Computed values

We ran GGA-PBEsol on MnCo2B (Pnma) and found that its heat of formation is -0.3 eV atom⁻¹.
We ran PBE+D3(BJ) on hexagonal SrAu2 (#191) (under biaxial strain of -0.5% in the (0001) plane) and found that its computed E_gap is 0.0 eV.
As measured, unstrained NiPS3 (monoclinic layered honeycomb, C2/m) has an ordered moment of 1.05 μB (for Ni, quoted from earlier experiment). We ran r²SCAN+rVV10 on NiPS3 (C2/m) (-0.5% biaxial strain in the (001) plane) and found that its orientationally averaged effective hole mass (harmonic average) is 0.996 m_0, its maximum atom-resolved spin moment is 1.350 Bohr magnetons, its E(ε) − E(0) is 0.615 meV per atom and its mean in-plane normal stress in the tension-positive convention is -0.963 GPa.
We ran r²SCAN on monoclinic Cr2Cl5 (#15) and found that its total magnetic moment per atom is 1.0 Bohr magnetons per atom.
When β-MgCl2 (P-3m1) is calculated with rVV10, the Hill shear modulus is 13.22 GPa, the Young's modulus (Voigt–Reuss–Hill average) is 33.65 GPa and the Poisson's ratio (Hill) is 0.273.
In the lab, In2Ge2O7 (C2/m) shows a volume of 12.73 Å³/atom (300 K, diffraction). We ran LDA on cubic In2Ge2O7 and found that its atomic volume is 10 Å³/atom.
When Janus SnSSe (under biaxial strain of +1.6% in the (0001) plane) is calculated with PET-OMat-S+D3(BJ) (machine-learned potential), the atomic volume is 24 Å³/atom.
We ran PBE+U on rhombohedral Mn3AsO7 (#160) and found that its heat of formation is -1.8 eV atom⁻¹.
When a two-dimensional (2D) nanosheet of CdNi2Br6 (ε_yy = +2%, other strain components zero, y in-plane and ⊥ shortest lattice vector) is calculated with LDA, the maximum atom-resolved spin moment is 1.314 Bohr magnetons, the E(ε) − E(0) is 2.174 meV per atom and the uniaxial stress (tension positive) is 0.876 N/m.
We ran r²SCAN on L12 Pt3Al and found that its atomic volume is 15 Å³/atom.
We ran GGA-PBEsol on triclinic Sc2TaNbO8 (#1) and found that its CBM effective mass is 2.76 m_0.
We ran GGA-PBEsol on KSc2AgS4 (P2/m) and found that its mean distance between the S site and its first-shell neighbors is 2.679 Å.
We ran r²SCAN+rVV10 on monoclinic Sb4SeTe5 (#8) (external pressure of 4 GPa) and found that its computed direct band gap is 0.372 eV.
We ran r²SCAN on orthorhombic AuSi2N3 (#36) (under biaxial strain of -1.2% in the (100) plane) and found that its cell parameter a is 9.612 Å, its unit-cell parameter b is 5.513 Å, its cell length c is 4.947 Å, its calculated density is 7.479 g/cm^3, its average nearest-neighbor distance is 1.807 Å and its shortest Si–X distance (X in the first shell) is 1.740 Å.
When monoclinic GeSi2O6 (#5) (+1.6% uniaxial deformation along [100]) is calculated with LDA, the E(ε) − E(0) is 0.602 meV per atom and the uniaxial stress σ (positive in tension) is 1.018 GPa.
When monoclinic WMo3Se2Te6 (#6) is calculated with rev-vdW-DF2, the orientationally averaged effective hole mass (harmonic average) is 1.390 m_0.